Calculated properties

Compound	Space group	Case	Method	Remark	Result	measured
PbSrCrSnO6	F-43m	-	LDA+U	-	spin polarisation near the Fermi level 86.15 %; largest spin moment on one atom 2.472 μB	-
PbS3	P21/m	at 3 GPa	TASK	-	calculated band gap 0.2 eV	-
Pt4NiCu5	P4/mmm	-	PBEsol+DMFT	-	calculated band gap 0.0 eV	-
Ca2Si3O8	C2/m	+0.5% biaxial strain in the (001) plane	r2SCAN	-	volume 10 Å³ per atom	-
In3GaAs3Sb	P4/mmm	-	LDA	-	volume 22 Å³ per atom	-
MnAl2SnO6	R3	-	LDA	doubtful: it includes the strain energy of another functional's geometry	formation energy -2.5 eV per atom	-
Ba4BiI5	Immm	+1.12% shear strain between [010] and [001]	WC	-	calculated smallest direct gap 1.625 eV	-
MnAgCuAl	F-43m	-	MACE-MPA-0 (machine-learned potential)	-	shear modulus (Hill average) 30.43 GPa; Young's modulus (Hill average) 83.58 GPa; elastic constant C11 120.5 GPa; elastic constant C12 104.6 GPa; elastic constant C44 68.03 GPa; Poisson's ratio (Hill average) 0.373	-
ScNb4Fe5	P4/mmm	-1.2% uniaxial strain along [100]	PBEsol+DMFT	-	largest lasting moment of a d shell in the paramagnet 0.960 μB; largest instantaneous moment of a d shell 1.908 μB; mass enhancement of the quasiparticles 2.088	-
Sr3Hg2P4	C2/m	on the lattice of Sr3Zn2P4	PBEsol	-	calculated band gap 0.0 eV	-
SbAs3Se6	P21/m	-1.6% uniaxial strain along [100]	HSE06+D3	-	lattice constant a 11.39 Å; lattice constant b 3.791 Å; lattice constant c 12.18 Å; density 5.389 g/cm³; mean distance to the nearest neighbour 2.499 Å; shortest distance from Sb to its first shell of neighbours 2.653 Å	-
B-Ta2O5	C2/c	-	TM	-	volume 12 Å³ per atom	Ta2O5 (Pmmm): volume 12.73 Å³/atom (diffraction)
Pt5Cu	P4/mmm	-	OFR2	-	density of states within about 0.2 eV of the Fermi level 1.456 states/eV per atom	-
LaSb2O4Cl	P4/mmm	-	N12	-	formation energy -2.0 eV per atom	-
AgCd2GaS4	Pmn21	-4.5% biaxial strain in the (001) plane, other dimensions held	r2SCAN	-	hole mass (harmonic mean over directions) 0.509 m_e; energy relative to the unstrained cell 47.07 meV/atom; mean in-plane stress, positive in tension -7.496 GPa	-
CdCN2	R-3m	-1.6% biaxial strain in the (0001) plane	GLLB-SC	-	calculated smallest direct gap 4.038 eV	-
IrNi3SiGe	P-6m2	-	PET-OMat-S (machine-learned potential)	-	elastic constant C11 222.4 GPa; elastic constant C12 293.4 GPa; elastic constant C13 128.6 GPa; elastic constant C33 268.9 GPa; elastic constant C44 9.65 GPa	-
Ca2CuWO6	C2/m	-	r2SCAN	-	volume 12 Å³ per atom	-
Ag2CO3	P21/m	-	HSE06	-	calculated smallest direct gap 2.713 eV	-
Zr4NO	P-421m	-	MS-B86bl	doubtful: it includes the strain energy of another functional's geometry	energy relative to the I41md order 1.996 meV/atom	-
ordered Hg0.25Zn0.75S	P3m1	+1% biaxial strain in the (0001) plane	PBEsol	doubtful	static dielectric constant 11	-
MnFePtNi5	Amm2	-	PBEsol	-	density of states within about 0.2 eV of the Fermi level 0.748 states/eV per atom; spin polarisation near the Fermi level -28.46 %; shear modulus (Hill average) 107.4 GPa; Young's modulus (Hill average) 277.1 GPa; largest spin moment on one atom 3.273 μB; Poisson's ratio (Hill average) 0.290	-
Fe5Co6Ga	Cmmm	-	HSE06	-	calculated band gap 0.0 eV	-
SrO6Br2	C2/c	-	r2SCAN	-	volume 16 Å³ per atom	-